Al5P2As3 (R3m), +1% biaxial strain in the (0001) plane by PBE+D3(BJ) => hole effective mass (harmonic mean over directions) 0.285 mₑ, strain energy 2.333 meV atom⁻¹, average in-plane stress (σ_xx + σ_yy)/2 (tensile > 0) 1.689 GPa
AlGa3O6 (R-3, #148) by PBEsol => formation energy per atom -2.2 eV atom⁻¹
Hg2Cd2S3Te (P3m1, #156) by PBE+D3 (remark: doubtful) => c44 9.92 GPa, ν_H 0.403, longitudinal acoustic velocity (polycrystalline average) 3.179 km/s, transverse wave speed c_T in a polycrystalline solid 1.279 km/s, Debye temperature derived from elastic moduli 141.9 K
wurtzite GaN (P63mc), +3.6% biaxial strain in the (11-20) plane by Tersoff (force field) => atomic volume 12 Å³/atom; vs experiment: unstrained GaN (P63mc): volume = 11.52 Å³/atom (diffraction)
Zr4HfO10 (I4/m, #87), ε_biax = -1.5% in the (001) plane by PBEsol => calculated electronic band gap 3.2 eV
boron arsenide (BAs) (P6_3/mmc, #194), 3 GPa by rev-vdW-DF2 => c44 10.65 GPa, ν_H 0.260; vs experiment: BAs (cubic, F-43m) at ambient pressure: Poisson's ratio = 0.22
B3 aluminum phosphide, ε_biax = -0.5% in the (110) plane by PBEsol => strain energy 0.589 meV atom⁻¹, average in-plane stress (σ_xx + σ_yy)/2 (tensile > 0) -0.876 GPa
AlFeNa2F7 (Imma, #74) by PBE+U => calculated band gap on the k-point mesh, which may exceed the true gap (0 if below 0.1 eV) 3.56 eV
Sr2HfTiO6 (I4/m), +1% biaxial strain in the (110) plane by PBEsol => atomic volume 13 Å³/atom
Co6NbGe4Si2 (P-6m2, #187) by r2SCAN => atomic volume 12 Å³/atom
spinel magnesium orthosilicate by PBEsol (remark: doubtful) => hole effective mass (harmonic mean over directions) 2.774 mₑ
ZrTe2, sheet, -0.75% biaxial strain in its plane by rSCAN => average DOS within approximately ±0.2 eV of the Fermi level 0.304 states/eV per atom